Simulation summary

- MnPSe<sub>3</sub> (R-3, #148): optB86b-vdW atomic volume 23.0 Å³/atom
- β-LiAl (Fd-3m, #227): PET-OMat (a learned potential that was trained on PBE), at its own relaxed structure and not DFT's atomic volume 15.9 Å³/atom
- hexagonal CuS: AM05 atomic volume 16.4 Å³/atom [experiment: volume 16.96 Å³/atom (295 K, diffraction)]
- orthorhombic CoP: r²SCAN, at 300 K with vibrations atomic volume 11.4 Å³/atom [experiment: volume 11.66 Å³/atom (diffraction)]
- Eu (Im-3m, #229): RPBE atomic volume 45.8 Å³/atom
- Tb<sub>4</sub>GaSbS<sub>9</sub> (Aea2, #41): SCAN atomic volume 21.9 Å³/atom [experiment: volume 21.94 Å³/atom (293 K, diffraction)]
- YB4 (P4/mbm): vdW-DF-cx atomic volume 10.1 Å³/atom [experiment: volume 10.16 Å³/atom (diffraction)]
- VCl3 (R-3): MACE-MPA-0 (a learned potential that was trained on PBE), at its own relaxed structure and not DFT's atomic volume 25.4 Å³/atom [experiment: volume 22.62 Å³/atom (diffraction)]
- Cs<sub>2</sub>HgSn<sub>3</sub>S<sub>8</sub> (P2<sub>1</sub>2<sub>1</sub>2<sub>1</sub>, #19): vdW-DF3-opt2 atomic volume 29.9 Å³/atom [experiment: volume 30.25 Å³/atom (293 K, diffraction)]
- EuPO<sub>4</sub> (P2<sub>1</sub>/c, #14): LDA atomic volume 11.4 Å³/atom [experiment: volume 11.57 Å³/atom (diffraction)]
- A15 Nb3Pb (Pm-3n): optB88-vdW atomic volume 19.3 Å³/atom [experiment: volume 18.30 Å³/atom (diffraction)]
- NiTa<sub>2</sub>O<sub>6</sub> (P4<sub>2</sub>/mnm, #136): MS2 atomic volume 11.2 Å³/atom [experiment: volume 11.33 Å³/atom (diffraction)]